Calculated properties

Within HSE06@PBE, ordered In₀.₇₅Al₀.₂₅As (P1) is found to have a calculated band gap of 0.7 eV.

Cd₂ZnS₂Te (P3m1) was studied in HSE12s, where its calculated band gap equals 0.6 eV.

Within PBEsol+DMFT, ordered Cr₄In₀.₅Ga₀.₅ (P4/m) (+4.5% shear strain between [110] and [001]) is found to have a calculated band gap of 0.0 eV.

Sn₃Pb₃S₂Te₄ (Pm) (-0.5% uniaxial strain along [100]) was studied in HSE06, where its calculated band gap equals 0.3 eV.

Sn₂ZnS₃ (I4/mmm) was studied in HSE06 (remark: doubtful), where its calculated band gap equals 0.4 eV.

Within r2SCAN, YAg₅ (C2/m) (on the lattice of ScAg5) is found to have a calculated band gap of 0.0 eV.

Within r2SCAN+rVV10, Co₂Ga₂Ge (P-3m1) is found to have a calculated band gap of 0.0 eV.

Ru₃Ni₂Al₅ (P2/m) (+1.5% biaxial strain in the (001) plane, other dimensions held) was studied in r2SCAN, where its calculated band gap equals 0.0 eV.

In experiments on As (Cmce), the band gap is 0.29 eV (quoted from a scanning tunnelling study). arsenic (R-3m) was studied in HSE06+D3(BJ), where its calculated band gap equals 1.9 eV.

MoPt2 (Immm) (+1% biaxial strain in the (010) plane) was studied in HSE06, where its calculated band gap equals 0.0 eV.

Within HSE06, ordered Ba₂Sn₀.₇₅Ge₀.₂₅P₂ (P1) is found to have a calculated band gap of 0.9 eV.

Within HSE06, Pb₂CdBi₂ (I4/mmm) (remark: doubtful: it relaxed to a cell whose proportions differ from the given one's by over 8%) is found to have a calculated band gap of 0.0 eV.

ordered GeAs₀.₅P₀.₅ (Amm2) was studied in r2SCAN, where its calculated band gap equals 0.0 eV.

ScGe2InTe5 (P3m1) was studied in HSE06, where its calculated band gap equals 0.3 eV.

MgMnRu2 (R-3m) (+3% biaxial strain in the (0001) plane) was studied in HSE06, where its calculated band gap equals 0.0 eV.

When PdSe2 (Pbca) at ambient pressure is measured, the band gap is 0.4 eV (powder, resistivity). Within TPSS, pyrite-type palladium diselenide (at 6 GPa) is found to have a calculated band gap of 0.0 eV.

C₈H₉NSe (P-1) (at 1 GPa) was studied in rev-vdW-DF2, where its calculated band gap equals 1.9 eV.

Within HSE06, BeSiP₂ (Amm2) is found to have a calculated band gap of 0.7 eV.

Within CAM-B3LYP, SiGeS4 (C2) is found to have a calculated band gap of 6.8 eV.

Within r2SCAN-L, CoIn (Pm-3m) is found to have a calculated band gap of 0.0 eV.

Within HSE06, Ta₄MoIr₃ (I4/mmm) (on the lattice of Zr4MoIr3) is found to have a calculated band gap of 0.0 eV.

Within HSE12s, CaNiBr6 (R-3) is found to have a calculated band gap of 1.2 eV.

Within HSE06, CaGe₂P₂ (R-3m) (-0.8% biaxial strain in the (0001) plane) is found to have a calculated band gap of 0.0 eV.

CH₄N₂Se (Pmc2₁) (on the lattice of CH4N2S) was studied in GW (G0W0@HSE06) (remark: doubtful: a control may not isolate what it is meant to, or may not be quite as described), where its calculated band gap equals 5.5 eV.